the Nb-W-Al compound NbWAl10 (P312) was studied in DFT (PBE), where its D_calc equals 4.765 g/cm3, its nearest-neighbor distance averaged over all atoms equals 2.772 Å, its a equals 4.951 Å, its lattice parameter c equals 8.972 Å and its mean distance between the niobium site and the 12 closest atoms equals 2.832 Å.
the cesium rubidium lead chloride CsRbPb2Cl6 (P4/mmm) was studied in DFT (PBEsol), where its D_calc equals 3.984 g/cm3, its nearest-neighbor distance averaged over all atoms equals 3.031 Å, its a equals 5.601 Å, its lattice parameter c equals 11.23 Å and its mean distance between the chlorine site and the 2 closest atoms equals 2.803 Å.
Within rVV10, STeW (P3m1) is found to have a D_calc of 8.472 g/cm3, a nearest-neighbor distance averaged over all atoms of 2.590 Å, an a of 3.419 Å, a lattice parameter c of 26.60 Å and an average W-site bond length (first coordination sphere) of 2.559 Å.
Within DFT (PBEsol), the tungsten arsenide WAs (P63mc) is found to have a D_calc of 12.74 g/cm3, a nearest-neighbor distance averaged over all atoms of 2.535 Å, an a of 2.969 Å, a lattice parameter c of 8.835 Å and a mean distance between the arsenic site and the 4 closest atoms of 2.544 Å.
Within DFT (PBE), Ge3Pb4Sn (R3m) is found to have a D_calc of 6.885 g/cm3, a nearest-neighbor distance averaged over all atoms of 2.783 Å, an a of 4.618 Å, a lattice parameter c of 45.65 Å and a mean distance between the lead site and the 4 closest atoms of 2.862 Å.
GePt4Si (Pmmn) was studied in DFT (PBE), where its D_calc equals 15.53 g/cm3, its nearest-neighbor distance averaged over all atoms equals 2.431 Å, its a equals 4.337 Å, its lattice parameter b equals 6.278 Å, its lattice parameter c equals 6.918 Å and its average Pt-site bond length (first coordination sphere) equals 2.864 Å.
Within DFT (PBEsol), Al4N2PSb (Pmm2) is found to have a D_calc of 3.715 g/cm3, a nearest-neighbor distance averaged over all atoms of 2.137 Å, an a of 3.616 Å, a lattice parameter b of 3.641 Å, a lattice parameter c of 9.802 Å and a mean distance between the nitrogen site and the 4 closest atoms of 1.992 Å.
Measurements on LuFeC2 (Amm2) find a = 3.45, b = 4.528, c = 5.965 Å (polycrystal, powder diffraction, on the paper's own axes). Within DFT (PBE), LuFeC2 (Amm2) is found to have a D_calc of 9.099 g/cm3, a nearest-neighbor distance averaged over all atoms of 1.820 Å, an a of 3.479 Å, a lattice parameter b of 4.525 Å, a lattice parameter c of 5.908 Å and a mean distance between the iron site and the 4 closest atoms of 1.946 Å.
CdMnS2 (Cm) was studied in DFT (PBEsol), where its D_calc equals 4.213 g/cm3, its nearest-neighbor distance averaged over all atoms equals 2.417 Å, its a equals 13.30 Å, its lattice parameter b equals 4.028 Å, its lattice parameter c equals 6.920 Å and its lattice angle β of the conventional cell equals 100.1 degrees.
Within DFT (PBEsol), the Mn-Ag compound MnAg3 (Pmm2) is found to have a D_calc of 9.729 g/cm3, a nearest-neighbor distance averaged over all atoms of 2.814 Å, an a of 2.828 Å, a lattice parameter b of 4.655 Å, a lattice parameter c of 4.909 Å and a mean distance between the manganese site and the 12 closest atoms of 2.835 Å.
TaNbBi2 (Imm2) was studied in DFT (PBE), where its D_calc equals 12.35 g/cm3, its nearest-neighbor distance averaged over all atoms equals 2.885 Å, its a equals 3.808 Å, its lattice parameter b equals 3.881 Å, its lattice parameter c equals 12.58 Å and its mean distance between the bismuth site and the 6 closest atoms equals 2.892 Å.
Within DFT (PBEsol), the zirconium vanadium nitride Zr4VN5 (R-3m) is found to have a D_calc of 7.244 g/cm3, a nearest-neighbor distance averaged over all atoms of 2.218 Å, an a of 3.173 Å, a lattice parameter c of 38.33 Å and a mean distance between the zirconium site and the 6 closest atoms of 2.258 Å.
NbMoSi (P-62m) was studied in DFT (PBE), where its D_calc equals 7.737 g/cm3, its nearest-neighbor distance averaged over all atoms equals 2.570 Å, its a equals 6.946 Å, its lattice parameter c equals 3.343 Å and its mean distance between the molybdenum site and the 4 closest atoms equals 2.534 Å.
O4SiTe (Cmmm) was studied in DFT (PBEsol), where its D_calc equals 5.547 g/cm3, its nearest-neighbor distance averaged over all atoms equals 1.863 Å, its a equals 6.664 Å, its lattice parameter b equals 6.691 Å, its lattice parameter c equals 2.950 Å and its mean distance between the silicon site and the 6 closest atoms equals 1.832 Å.
Within DFT (PBEsol), As2Nb3Sb2Ta (Cm) is found to have a D_calc of 9.373 g/cm3, a nearest-neighbor distance averaged over all atoms of 2.641 Å, an a of 12.32 Å, a lattice parameter b of 3.541 Å, a lattice parameter c of 7.227 Å and a lattice angle β of the conventional cell of 106.5 degrees.
Within DFT (PBE), the zirconium tin hafnium oxide ZrSn2HfO8 (I-4) is found to have a D_calc of 7.517 g/cm3, a nearest-neighbor distance averaged over all atoms of 2.028 Å, an a of 5.121 Å, a lattice parameter c of 10.70 Å and a mean distance between the hafnium site and the 4 closest atoms of 2.129 Å.
Within DFT (PBEsol), the barium bismuth vanadium oxide Ba2BiVO6 (Pm) is found to have a D_calc of 5.769 g/cm3, a nearest-neighbor distance averaged over all atoms of 2.043 Å, an a of 4.151 Å, a lattice parameter b of 6.277 Å, a lattice parameter c of 7.265 Å and a lattice angle β of the conventional cell of 106.5 degrees.
the Pt-Mn compound PtMn3 (Pm-3m) was studied in DFT (PBEsol) (remark: not the ground state), where its D_calc equals 12.90 g/cm3, its nearest-neighbor distance averaged over all atoms equals 2.540 Å, its a equals 3.592 Å and its mean distance between the manganese site and the 12 closest atoms equals 2.540 Å.
C6CdCs2FeN6 (Fm-3m) (-1.2% biaxial strain in the (001) plane) was studied in DFT (PBE), where its D_calc equals 3.148 g/cm3, its nearest-neighbor distance averaged over all atoms equals 1.619 Å, its shortest center-to-vertex distance in the Cs coordination polyhedron equals 3.792 Å, its longest Cs–X distance (X = first-shell neighbor) equals 3.901 Å and its lattice strain Δd/d_0 of the (001) planes equals 0.915 %.
Within PBE+D3(BJ), SSe3Sn2 (P-6m2) is found to have a D_calc of 5.959 g/cm3, a nearest-neighbor distance averaged over all atoms of 2.770 Å, an a of 3.785 Å, a lattice parameter c of 22.75 Å and a mean distance between the tin site and the 6 closest atoms of 2.780 Å.
Experiment gives Na2PtC2 (P-3m1) a = 4.503, c = 5.205 Å (powder). Within DFT (PBE), the sodium platinum carbide Na2PtC2 (P-3m1) is found to have a D_calc of 4.683 g/cm3, a nearest-neighbor distance averaged over all atoms of 1.982 Å, an a of 4.567 Å, a lattice parameter c of 5.205 Å and a mean distance between the sodium site and the 3 closest atoms of 2.696 Å.
Within DFT (PBEsol), the titanium tantalum carbide TiTaC2 (R-3m) is found to have a D_calc of 10.02 g/cm3, a nearest-neighbor distance averaged over all atoms of 2.181 Å, an a of 3.099 Å, a lattice parameter c of 30.22 Å and a mean distance between the titanium site and the 6 closest atoms of 2.173 Å.
Within DFT (PBEsol), the gallium aluminum phosphide GaAlP2 (Pmc21) is found to have a D_calc of 3.245 g/cm3, a nearest-neighbor distance averaged over all atoms of 2.358 Å, an a of 3.850 Å, a lattice parameter b of 6.661 Å, a lattice parameter c of 6.333 Å and a mean distance between the phosphorus site and the 4 closest atoms of 2.362 Å.
BC3V6 (Amm2) was studied in r2SCAN meta-GGA, where its D_calc equals 6.320 g/cm3, its nearest-neighbor distance averaged over all atoms equals 2.086 Å, its a equals 2.973 Å, its lattice parameter b equals 8.029 Å, its lattice parameter c equals 7.759 Å and its average V-site bond length (first coordination sphere) equals 2.308 Å.